First-principles data

HSE06 run on ordered Ge0.75Si0.25 (11-20) surface (P3m1), 8.0-Å-thick slab passivated with hydrogen finished: calculated band gap = 2.06 eV
WC run on 3C-aluminum nitride finished: calculated minimum vertical band gap = 4.053 eV; vs measured: AlN (F-43m): smallest direct gap 5.93 eV (film, spectroscopic ellipsometry)